Calculated properties

## magnesium manganese selenide MgMnSe2 (P4/mmm)
WC results
remark: not the ground state
magnetization M: 1.18 μ_B/atom

## Na2UO3 (C2/m)
DFT-PBEsol results
magnetization M: 0.33 μ_B/atom

## Au-Co-Sn compound AuCo2Sn2 (Pmma)
DFT-PBEsol results
magnetization M: 0.09 μ_B/atom

## Fe-Pt-Ni compound Fe4Pt3Ni (C2/m)
DFT-PBEsol results
magnetization M: 1.60 μ_B/atom

## Co-Pd compound CoPd2 (Cmcm), 90° magnetic spiral
DFT-HSE06 results
magnetization M: 0.00 μ_B/atom

## Cr-Al compound Cr3Al4 (I4/mmm), (001) biaxial strain, ε = -0.8%
DFT-PBEsol results
magnetization M: 0.27 μ_B/atom

## chromium palladium telluride CrPd5Te (P4/mmm)
DFT-PBEsol results
magnetization M: 0.00 μ_B/atom

## vanadium disulfide (Pa-3), ↑↑↓↓ spin order
DFT-r2SCAN results
magnetization M: 0.00 μ_B/atom

## vanadium(III) bromide (C2/m)
DFT (LDA) results
magnetization M: 0.50 μ_B/atom

## OsHBr2Cl4 (C2/m)
HSE06+D3 results
magnetization M: 0.38 μ_B/atom

## uranium nickel phosphide UNiP2 (P4/nmm)
DFT-PBEsol results
magnetization M: 0.28 μ_B/atom

## barium palladium nickel antimonide Ba2PdNiSb2 (P-6m2), +2.4% biaxial strain parallel to (0001), zero out-of-plane strain
DFT-HSE06 results
remark: doubtful: the run may have ended in a false, metastable or unconverged electronic or spin state
magnetization M: 0.06 μ_B/atom

## manganese cobalt boride MnCoB2 (Pmc21), at p = 4 GPa
DFT-HSE06 results
remark: doubtful: the cell isn't fully relaxed
magnetization M: 1.17 μ_B/atom
experiment: Co0.5Mn0.5B (alloy, Pnma) at ambient pressure: saturation moment per atom 0.4245 μB (VSM)

## potassium vanadium oxide K2V6O13 (C2/m)
DFT-r2SCAN results
magnetization M: 0.29 μ_B/atom

## AuCoCl3 (Cmc21), on the lattice of AgCoCl3
HSE06+D3(BJ) results
magnetization M: 0.60 μ_B/atom

## PuOs2Sn2 (I4/mmm)
optB86b-vdW results
magnetization M: 1.04 μ_B/atom